- trigonal Sn3S2Se (P-3m1), in the unit cell of Pb3S2Se: PBEsol lowest zone-center optical phonon frequency (negative if imaginary) -69.60 cm-1
- rock-salt AlN: PET-MAD-S 1.6 (machine-learned potential) (remark: without LO-TO splitting) maximum zone-center phonon frequency (no LO-TO splitting) 446 cm-1 [observed: AlN (F-43m): highest zone-centre phonon = 646 cm⁻¹ (film, infrared spectroscopic ellipsometry)]